DFT results

crystal & space group & case & theory & remark & volume [A^3/atom] & measured \\
\hline
CdHgSe2 & P3m1, trigonal & (11-20)-plane biaxial strain: -4.5% & Stillinger-Weber (force field) & - & 26.5 & - \\
Na2TeCl3Br3 & R3m, rhombohedral & - & PBEsol & doubtful & 31.1 & - \\
hexagonal cadmium selenide & - & - & SevenNet-l3i5 (machine-learned potential) & - & 30.0 & volume = 28.05 Å³/atom (diffraction) \\
YInSc2O6 & R32 & at 16 GPa & PBEsol & - & 11.2 & - \\